Simulation summary

compound; symmetry; case; experiment; method; remark; ω_max(Γ) [cm⁻¹]
Cu2 Ni1 Pb1; Fm-3m; -; -; r²SCAN+rVV10; without LO-TO splitting; 178
calcium hydride (CaH2); Fm-3m; at 3 GPa; -; vdW-DF-C09; without LO-TO splitting; 1032
B2 AuZn; Pm-3m; -; -; LDA; without LO-TO splitting; 149
zirconium silicate (ZrSiO4); F-43m; -; ZrSiO4 (zircon, tetragonal, I41/amd): highest zone-centre phonon 1008 cm⁻¹ (Raman spectroscopy); PBEsol; without LO-TO splitting; 1049